{"compound": "Al2NP", "space_group": "P3m1", "system": "+1.5% biaxial strain in the (0001) plane", "method": "r2SCAN meta-GGA", "volume [Å³/atom]": 15}
{"compound": "Pt2Mo-type VNi2", "space_group": "Immm", "method": "vdW-DF", "density of states within about 0.2 eV of the Fermi level [states/eV per atom]": 0.845, "mean Fermi velocity [10⁵ m/s]": 3.571}
{"compound": "Ag1 Sn3", "space_group": "#65", "system": "on the lattice of AgIn3", "method": "DFT (PBE)", "density of states within about 0.2 eV of the Fermi level [states/eV per atom]": 0.403, "mean Fermi velocity [10⁵ m/s]": 9.549}
{"compound": "S3 Se1 Sn2", "space_group": "#26", "system": "+1% uniaxial strain along [010]", "method": "r2SCAN+rVV10", "calculated smallest direct gap [eV]": 1.114}
{"compound": "Zn3HgS3Se", "space_group": "Pm", "method": "DFT (PBEsol)", "hole mass (harmonic mean over directions) [m_e]": 0.251}
{"compound": "Ge5 Si4 Sn1", "space_group": "#82", "system": "+1% uniaxial strain along [100]", "method": "r2SCAN meta-GGA", "lattice constant c [Å]": 5.639, "density [g/cm³]": 4.354, "mean distance to the nearest neighbour [Å]": 2.427, "shortest distance from Sn to its first shell of neighbours [Å]": 2.619, "longest distance from Sn to its first shell of neighbours [Å]": 2.623, "mean transverse strain [%]": -0.239}
{"compound": "La1 O6 Sc1 Y2", "space_group": "#156", "method": "DFT (PBEsol)", "lattice constant a [Å]": 3.660, "lattice constant c [Å]": 11.48, "density [g/cm³]": 5.707, "mean distance to the nearest neighbour [Å]": 2.243}
{"compound": "Al1 Bi2 O6 Ru1", "space_group": "#87", "method": "MACE-MPA-0 (machine-learned potential)", "remark": "without LO-TO splitting", "highest zone-center phonon frequency [cm-1]": 606}
{"compound": "L12 scandium trialuminide", "method": "SevenNet-l3i5 (machine-learned potential)", "volume [Å³/atom]": 17}
{"compound": "Cd1 Mg2 N2", "space_group": "#164", "method": "DFT (PBE)", "density [g/cm³]": 4.831, "mean distance to the nearest neighbour [Å]": 2.199, "lattice constant a [Å]": 3.548, "lattice constant c [Å]": 5.960, "mean distance from the Cd site to its 6 nearest neighbours [Å]": 2.608}
{"compound": "O6 Pb1 Sn1 Ti2", "space_group": "#99", "method": "LAK", "hole mass (harmonic mean over directions) [m_e]": 0.588}
{"compound": "Ge1 N8 Si2 Sn3", "space_group": "#6", "system": "-0.75% biaxial strain in the (001) plane", "method": "PET-OMAD-S (machine-learned potential)", "volume [Å³/atom]": 14}
{"compound": "Mo1 N5 W4", "space_group": "#187", "system": "+1% biaxial strain in the (0001) plane", "method": "DFT (PBE)", "density of states within about 0.2 eV of the Fermi level [states/eV per atom]": 0.538, "energy relative to the unstrained cell [meV/atom]": 4.162, "mean in-plane stress, positive in tension [GPa]": 6.270}
{"compound": "Ba2HgB2O6", "space_group": "R-3m", "method": "PBE+D3", "calculated smallest direct gap [eV]": 1.419}
{"compound": "Ca1 Co10 Ti1", "space_group": "#191", "system": "-4.5% biaxial strain in the (0001) plane, other dimensions held", "method": "PET-OMat-S (machine-learned potential)", "energy relative to the unstrained cell [meV/atom]": 55.98, "mean in-plane stress, positive in tension [GPa]": -16.70}
{"compound": "ZrSiO4", "space_group": "F-43m", "observed": "ZrSiO4 (I41/amd): volume = 10.94 Å³/atom (diffraction)", "method": "PW91", "volume [Å³/atom]": 24}